Simulation summary

Crystal	Space group	System	Method	Volume [Å³/atom]	experimental value
zirconium silicon sulfide	P4/nmm, no. 129	-	LDA	16	volume 16.95 Å³/atom (diffraction)
GaAl3N2P2	P3m1	+1.5% biaxial strain in the (0001) plane	PBEsol	16	-
In3GaSe3S	Cm, no. 8	uniaxially strained by +1.5% along [001]	r2SCAN+D3(BJ)	28	-
BaNb2O6	C2/m	-0.8% uniaxial strain along [001]	r2SCAN	16	unstrained BaNb2O6 (P21/c): volume 13.86 Å³/atom (diffraction)
3R-niobium(IV) selenide	-	-	LDA	21	volume 21.62 Å³/atom (diffraction)
SrPtGe3	Fmm2, no. 42	-	PBEsol	20	-
CsRbCa2Bi2	P4mm, no. 99	-	r2SCAN	44	-
CsAu2Cl2I	P21/m, no. 11	-	r2SCAN	32	-
MoW2Mn6Pt3	C2/m, no. 12	-	PBEsol	13	-
Mg3Au3Ge	R-3m, no. 166	-	AM05	19	-
TiAl3-type Pd3In	I4/mmm	at 2.5 GPa	r2SCAN	16	-
Y2TiIn2	Immm, no. 71	-	SevenNet-l3i5 (machine-learned potential)	26	-
CdPb3S4	Pm-3m, no. 221	-	LDA	23	-
CdIn2Te2Se2	C2, no. 5	-	LDA	31	-
antiperovskite Sr3SnO	Pm-3m, no. 221	uniaxially strained by -1.6% along [001]	PBEsol+D3	26	-
AlB3As4	R3m	at 16 GPa	MACE-MPA-0 (machine-learned potential)	14	-